AgHgSI (Pmma): calculated and measured properties

### Volume
| source | value | notes |
|---|---|---|
| r2SCAN+D4 | 29.19 Å³/atom | calculated |
| r²SCAN | 29.87 Å³/atom | calculated |
| r2SCAN+rVV10 | 28.69 Å³/atom | calculated |
| BEEF-vdW | 32.05 Å³/atom | calculated |
| AM05 | 28.87 Å³/atom | calculated |
| PBE | 30.78 Å³/atom | calculated |
| PET-OMat-S (machine-learned potential) | 30.93 Å³/atom | calculated |
| HSE06+D3 | 28.05 Å³/atom | calculated |
| HSE06 | 30.49 Å³/atom | calculated |
| measured | 29.06 Å³/atom | diffraction |